Calculated properties

DFT (r2SCAN) predicts that K₃W₂Si₂N₈ (P4̄) has an average volume per atom of 17.5 A^3/atom.
DFT (r2SCAN) gives HfZr₂C₃ (P3̄m1) a calculated density of 8.53 g/cm3, a formation energy with respect to competing phases of 3 meV/atom, a cohesive energy of 7.79 eV/atom and an electronic DOS g(E_F) of 0.13 per eV per atom.
DFT (r2SCAN) gives the (112̄4) surface plane of TiAuAl (P6₃/mmc) an E_surf of 1.61 J/m^2.
DFT (r2SCAN) gives K₂CuHgInS₄ (C2/c) a computed band-gap energy of 1.88 eV.
DFT (r2SCAN) predicts that Sn(PO₄)(OH)·H₂O (P2₁/c) has a magnetization M of 0.00 μB/atom.
r²SCAN+rVV10 gives CaSi₂O₅ (P2₁/c) a shear elastic modulus of 52 GPa and a Young's modulus (Y) of 128 GPa.
DFT (r2SCAN) gives NaPd₃ (P6₃/mmc) (remark: the magnetic order is undecided) a magnetization M of 0.13 μB/atom.
hybrid DFT (HSE06) gives InGa3SeS3 (P63/mmc) a magnetization M of 0.00 μB/atom.
r²SCAN+rVV10 predicts that Ni2SbTe2 (P63/mmc) has a formation energy per atom of -0.28 eV/atom.
DFT (r2SCAN) gives Na₂Pd₃Pt₃GeSi₃ (Pm) a calculated density of 9.13 g/cm3, a formation energy with respect to competing phases of 1 meV/atom, a cohesive energy of 4.76 eV/atom and an electronic DOS g(E_F) of 0.25 per eV per atom.
DFT (r2SCAN) gives the (111) surface plane of Ti₄AuAl₁₁ (I4/mmm) an E_surf of 1.36 J/m^2.
DFT-PBEsol predicts that rock salt thorium mononitride (Fm3̄m) has a formation energy per atom of -1.68 eV/atom. In experiments on it, the formation enthalpy is -391.2 kJ/mol (298.15 K, National Bureau of Standards selected value).